Crystal  Symmetry  System  Theory  Result  experimental value
orthorhombic rubidium nickel iron fluoride (Rb<sub>16</sub>NiFe<sub>15</sub>F<sub>48</sub>)  Fmmm  -  r2SCAN+U  heat of formation -2.78 eV atom⁻¹  -
rhombohedral nickel boride (NiB<sub>4</sub>)  R-3m  -  r2SCAN+rVV10  magnetization M 0.00 μ_B/atom  -
tetragonal Cd<sub>5</sub>OS<sub>4</sub>  I-4m2  -  HSE06+D3  atomic volume 22.4 A^3/atom  -
cubic barium tin oxide  Pm-3m  -  QSGW  QSGW direct band gap 4.63 eV  smallest direct gap 3.57 eV (cubic perovskite, single crystal, 300 K, STEM-EELS)
rock-salt lead sulphide  -  -  HSE06 with spin-orbit coupling where it matters, at 300 K  hole density-of-states effective mass (HSE06) 0.24 mₑ  -
ZrOSe  P213  -  DFT-HSE06  min[E<sub>CB2</sub>(k) − E<sub>CB1</sub>(k)] for k near the CBM (HSE06, up to 5 eV) 0.01 eV  -
monoclinic lanthanum phosphide (LaP<sub>7</sub>)  P2<sub>1</sub>/c  -  r2SCAN+rVV10  G-modulus 43 GPa; elastic modulus 105 GPa  -
trigonal beryllium perrhenate (BeRe<sub>2</sub>O<sub>8</sub>)  P-3m1  -  DFT-r2SCAN  magnetization M 0.00 μ_B/atom  -
ThCo2Sn2  P4/nmm  -  DFT-r2SCAN  G-modulus 38 GPa; elastic modulus 102 GPa  -
tetragonal Cu<sub>15</sub>Ge<sub>8</sub>Mg<sub>8</sub>NbTe<sub>32</sub>  I-4  (101) slab  r2SCAN+rVV10  surface energy per unit area 0.51 J/m^2  -
Y2MoO6  P212121  -  DFT-r2SCAN  atomic volume 12.9 A^3/atom  Y2MoO6 (C2/c): volume 12.70 Å³/atom (diffraction)
rhombohedral C<sub>3</sub>Sb<sub>2</sub>Zr<sub>5</sub>  R-3m  -  DFT-r2SCAN  G-modulus 74 GPa; elastic modulus 192 GPa  -